Computed values

Compound; Space group; Case; Theory; Remark; Result; experiment
Al5 Ni1 Y1 (113) surface; P4/mmm, no. 123; spin polarisation off; r²SCAN; -; electron work function 3.95 eV; -
Ba2CaTeO6; Fm-3m; -; r²SCAN+rVV10; -; "theoretical density 6.08 g/cm3; E_compound − E_competing phases -99 meV atom⁻¹; atomization energy per atom 5.34 eV per atom"; density 6.04 g/cm³ (perovskite-type, X-ray density)
Ba1 Se3 Ta1 (112̄0) surface; P6₃/mmc, no. 194; -; r²SCAN+rVV10; -; electron work function 3.97 eV; -
ZnAl2O4 spinel; Fd-3m; -; HSE06; -; calculated electronic band gap 6.05 eV; -
hollandite KCr₄O₈; -; -; r²SCAN; -; B_0 160 GPa; -
Ra19In9N9; C2/m; -; r²SCAN+rVV10; -; net magnetization 0.00 μ_B/atom; -
In2 N1 Sr4 (101) surface; I4₁/amd, no. 141; -; RPBE; -; energy of nitrogen adsorption with the revised Perdew–Burke–Ernzerhof (RPBE) functional -0.21 eV; -
N5 Zr6 (101̄) surface; C2/m, no. 12; -; r²SCAN; -; surface formation energy 1.60 J/m²; -
Ba1 Cs4 I6 (123̄2) surface; R3̄c, no. 167; -; r²SCAN+rVV10; -; surface formation energy 0.21 J/m²; -
Ba3 O4 Sn1; Pmn2₁, no. 31; substitutional K on the Ba site; the study of a defect (r²SCAN, against HSE06's band edges, with one trapped carrier's self-interaction removed); -; defect formation energy (DFE) with E_F at the center of the band gap, under defect-favoring growth conditions -0.19 eV; -
NaInGeSe4; I-4; -; r²SCAN+rVV10, without spin-orbit coupling, at 300 K; -; "electron density-of-states effective mass 0.29 m0; DOS effective mass m_d* for holes 2.94 m0"; -
In7NbSe20; P1; -; r²SCAN+rVV10; -; "largest local moment 1.09 Bohr magnetons; magnetization 0.00 T; ferromagnetic stabilization energy relative to the lowest competing magnetic order -20 meV per magnetic atom"; -
Al1 Ba4 Zn3; Pmm2, no. 25; -; r²SCAN; -; B_0 23 GPa; -
strontium tellurate; Pbcn, no. 60; neutral O monovacancy, O-rich growth conditions; r²SCAN; -; ΔE_f 2.21 eV; -
B1 C1 Na1; P6₃/mmc, no. 194; -; r²SCAN; -; atomic volume 9.4 Å3/atom; -
Hg4SeS3; Pmn21; -; r²SCAN+rVV10; -; formation energy -0.20 eV per atom; -
B6 O13 Zn4; I4̄3m, no. 217; -; r²SCAN; -; net magnetization 0.00 μ_B/atom; -
glaserite-type Rb₃NaRu₂O₈; -; -; r²SCANh; -; formation energy -1.45 eV per atom; -
inverse spinel nickel gallate; Imma, no. 74; -; an estimate of the branch point (r²SCAN+U+rVV10); by a rule for s and p bands; E_CNL − E_V 2.01 eV; -
BaC₂O₂N₄·3H₂O; Pnma, no. 62; -; HSE06; -; calculated direct band gap 5.96 eV; -
Pt2 Rh5; I4/mmm, no. 139; -; r²SCAN; -; B_0 280 GPa; -
Nb3O; R-3c; -; r²SCAN+rVV10; -; net magnetization 0.00 μ_B/atom; -
Nb2 Se1; P4/nmm, no. 129; -; rev-vdW-DF2; -; atomic volume 18.9 Å3/atom; Nb2 Se1 (C2/m): volume 18.51 Å³/atom (diffraction)
Cd31RuO16Te16; C2; -; r²SCAN; -; formation energy -0.75 eV per atom; -